Computed values

Formula; Space group; Case; Method; Remark; Volume [Å³ per atom]; experiment
Ti2WAl5; Pmm2; -; r²SCAN; -; 15.5; -
CsCl-type ruthenium aluminide; -; -; PBEsol; -; 13.2; volume 13.39 Å³/atom (diffraction)
NbRuPdCu; Pmmm; -; HSEsol; -; 13.8; -
AgHg2AlSe3S; Cm; -; r2SCAN+rVV10; -; 25.6; -
MoPt; Pmma; uniaxial strain ∥ [001]: -0.5%; OFR2; -; 14.9; -
YIn2Ga2N5; Imm2; -; PET-MAD-S 1.6+D3(BJ) (machine-learned potential); -; 14.1; -
Au3BiSe4; C2/m; -; HISS; -; 23.8; -
WCu4Al3; P4/mmm; -; r2SCAN+SOC; -; 13.0; -
sodium aluminate (NaAlO2); I-42d; -; r²SCAN; -; 12.1; -
zirconium germanate (ZrGeO4); Cmmm; at 6 GPa; LDA; -; 10.6; ZrGeO4 (I41/a) at ambient pressure: volume 10.41 Å³/atom (diffraction)
BaMoN2; P4/nmm; -; r²SCAN; -; 16.4; -
ordered Fr2Se0.5S2.5; Cm; -; PBEsol; -; 34.9; -
BaRhAg2; R-3m; -; PBEsol; -; 24.4; -
PdCuZnAl; F-43m; -; r²SCAN; -; 13.4; -
Bi2Br4ICl; Cm; -; HSE06+D3; -; 38.1; -
W5Pb; Cmmm; -; PBEsol; -; 16.7; -
Ru2Ni; P-3m1; +1.6% equibiaxial strain in (0001); MS2; -; 12.9; -
TaV2W3; Amm2; -; PBEsol; -; 15.1; -
Ti2TaV3C4; C2; -; r²SCAN; -; 11.5; -
HfO2; Pca21; -3% uniaxial strain along [001]; vdW-DF3-opt2; -; 10.9; unstrained HfO2 (P21/c): volume 11.53 Å³/atom (diffraction)
NaLi2N9; C2/m; -; PBEsol; -; 11.9; -
Al2O3; R3m; -1.5% biaxial strain in the (0001) plane; BLYP+D3(BJ); -; 9.0; unstrained Al2O3 (R-3c): volume 8.47 Å³/atom (diffraction)
hexagonal Ni3In; -; -; HSE06; doubtful; 13.1; -
Ba2Zr2AsP; Imma; -; HSE06; -; 32.6; -